Computed values

crystal, space group, system, functional, remark, result, observed
Pt3BaB, P4mm, -, RPA@r2SCAN, -, formation energy -0.49 eV per atom, -
Lu6Zn4CdSi, Cmmm, -, r2SCAN+SOC, doubtful: it includes the strain energy of another functional's geometry, formation energy -0.41 eV per atom, -
Ga4Ni, P3121, -, PBEsol, -, density of states within about 0.4 eV of the Fermi level 0.391 states/eV per atom, -
Pd5Ni5Ta2, Pmmm, -, r²SCAN, -, reflectance at 589 nm 59.56 %; refractive index at 589 nm 3.890; extinction coefficient at 589 nm 3.816; refractive index at 193 nm 1.173; extinction coefficient at 193 nm 2.153, -
CuFe7, Fm-3m, -, PBEsol+DMFT, -, calculated band gap 0.00 eV, -
ordered Cd0.5Mg0.5S0.5Se0.5, R3m, -, PET-OMat-S (machine-learned potential), -, formation energy -0.98 eV per atom, -
ordered Hf0.5Zr0.5In0.5Al0.5, P4mm, -, PET-OMAD-S (machine-learned potential), -, formation energy -0.38 eV per atom, -
Te2O3F2, P-1, uniaxially strained by +3.6% along [100], r2SCAN+D3(BJ), -, lattice constant a 5.251 Å; lattice constant b 6.125 Å; lattice constant c 6.821 Å; density 5.626 g/cm³; mean distance to the nearest neighbour 1.919 Å; shortest distance from Te to its first shell of neighbours 1.887 Å, "Te2O3F2 (P-1): a = 5.153, b = 6.257, c = 6.888 Å (single crystal, single-crystal X-ray diffraction, on the paper's own axes)"
TaHf2Te6, C2/m, -, r2SCAN+D3(BJ), -, bulk modulus 28 GPa, -
TaPt5, C2/m, -, SOGGA, -, calculated band gap 0.00 eV, -
TiTe3, P4/mmm, on the lattice of SnTe3, HSE06, doubtful, net magnetic moment 0.44 μB per atom, -
Al3Pd2Y, P6/mmm, -, WC, -, density of states within about 0.2 eV of the Fermi level 0.422 states/eV per atom, -
hexachlorobenzene (C6Cl6), -, -, r2SCAN+D3(BJ)-ATM, -, calculated band gap 3.58 eV, -
W2Mo2CrN5, P3m1, "+1.5% uniaxial strain along [0001], other dimensions held", TPSS, -, density of states within about 0.2 eV of the Fermi level 0.694 states/eV per atom, -
GaZn2Ca, R-3m, fixed CaCu2Ga cell, r²SCAN, -, mean distance to the nearest neighbour 2.641 Å; mean distance from the Zn site to its 10 nearest neighbours 2.802 Å, -
Ca4TiRuO8, Cmmm, -, HSE06, -, largest spin moment on one atom 1.501 μB, -